Task: estimate the r²SCAN+U result for Mn2VO6 in P42/mnm.
Answer: calculated band gap 0.25 eV

Q: What does HSE06+D3 give for WS$_{2}$ in P-62c, hexagonal?
A: The calculated band gap is 1.65 eV.
As measured, WS2 (P63/mmc) has a band gap of 1.3 eV (approximate).

Task: estimate the HSE06 result for CsSnBi in Imm2, orthorhombic.
Answer: calculated band gap 1.09 eV

Q: What does HSE06 give for ZnRh$_{2}$Se$_{4}$ in Fd-3m, cubic?
A: The calculated band gap is 1.33 eV.

Task: estimate the HSE06 result for Rb2MgGeTe4 in C2/c.
Answer: calculated band gap 1.32 eV

Q: What does HSE06 give for Pb4HfTi3O12 in I4mm?
A: The calculated band gap is 3.33 eV.

Q: What does HSE06 give for beta-ThSiO$_{4}$?
A: The calculated band gap is 6.92 eV.

Task: estimate the DD-RSH-CAM result for MgAlF5 in Immm.
Answer: calculated band gap 14.29 eV

Task: estimate the HSE06 result for monoclinic double perovskite La$_{2}$MgHfO$_{6}$.
Answer: calculated band gap 6.18 eV

Task: estimate the DD-r²SCANH with spin-orbit coupling result for PbTi$_{3}$O$_{7}$ in P2$_{1}$/m, monoclinic.
Answer: calculated band gap 3.77 eV

Q: What does r2SCAN give for CaBiScTiO$_{6}$ in R3, rhombohedral?
A: The calculated band gap is 3.38 eV.

Q: What does HSE06 give for Sr$_{3}$Zn$_{3}$Sb$_{4}$ in I-43d, cubic?
A: The calculated band gap is 0.84 eV.

Task: estimate the HSE06 result for C$_{8}$H$_{8}$BNF$_{2}$ in P2$_{1}$, monoclinic.
Answer: calculated band gap 2.12 eV

Task: estimate the r2SCAN result for ilmenite-type CaSnO$_{3}$.
Answer: calculated band gap 3.78 eV
When it is measured, the band gap is 4.4 eV (powder, optical absorption).

Task: estimate the r²SCAN+U result for LaLuV$_{2}$O$_{6}$ in P2$_{1}$, monoclinic.
Answer: calculated band gap 1.08 eV

Q: What does r2SCAN give for Al$_{5}$O$_{3}$(PO$_{4}$)$_{3}$ in C2, monoclinic?
A: The calculated band gap is 5.72 eV.

Q: What does HSE06 give for Pb6TeO12 in R3?
A: The calculated band gap is 2.05 eV.

Task: estimate the DD-RSH-CAM result for Be$_{5}$Al$_{6}$O$_{14}$ in P2$_{1}$, monoclinic.
Answer: calculated band gap 9.90 eV

Q: What does HSE06 give for Li2TaNbO4 in Pmma?
A: The calculated band gap is 2.51 eV.

Task: estimate the HSE06 result for InSbSe in P3m1.
Answer: calculated band gap 0.36 eV

Q: What does r²SCAN+rVV10 give for Bi2Hg4TaO3F7 in Pc?
A: The calculated band gap is 0.00 eV.

Task: estimate the HSE06 with spin-orbit coupling result for Tl$_{2}$O in Fd-3m, cubic.
Answer: calculated band gap 0.36 eV

Task: estimate the HSE06 result for CdGe$_{2}$Te$_{2}$Br$_{2}$ in P-3m1, trigonal.
Answer: calculated band gap 0.77 eV

Task: estimate the r2SCAN result for Pb$_{2}$BiCu$_{3}$O$_{7}$ in Pmmm, orthorhombic.
Answer: calculated band gap 0.00 eV

Q: What does r2SCAN give for K6AlO3 in C2/m?
A: The calculated band gap is 0.00 eV.

Q: What does r2SCAN give for ReB in P63/mmc?
A: The calculated band gap is 0.00 eV.

Task: estimate the GW (G0W0 from r²SCAN) result for Mg$_{4}$Al$_{2}$Te$_{7}$ in C2, monoclinic (start: r²SCAN).
Answer: calculated band gap 3.59 eV

Q: What does HSE06 give for GaAs in P4$_{2}$/mnm, tetragonal?
A: The calculated band gap is 1.36 eV.
In the lab, GaAs (F-43m) shows a band gap of 1.42 eV (298 K, direct).

Task: estimate the HSE06 result for NbO$_{2}$ in P2$_{1}$/c, monoclinic.
Answer: calculated band gap 1.18 eV
When NbO2 (I41/a) is measured, the band gap is 0.88 eV.

Task: estimate the HSE06 result for Ag$_{2}$InBO$_{4}$ in I-4, tetragonal.
Answer: calculated band gap 1.40 eV

Q: What does DD-r²SCANH with spin-orbit coupling give for KNaTa$_{2}$O$_{6}$ in R3, rhombohedral?
A: The calculated band gap is 4.37 eV.

Q: What does HSE06 give for ZnMn$_{2}$WN$_{4}$ in I-4, tetragonal?
A: The calculated band gap is 2.38 eV.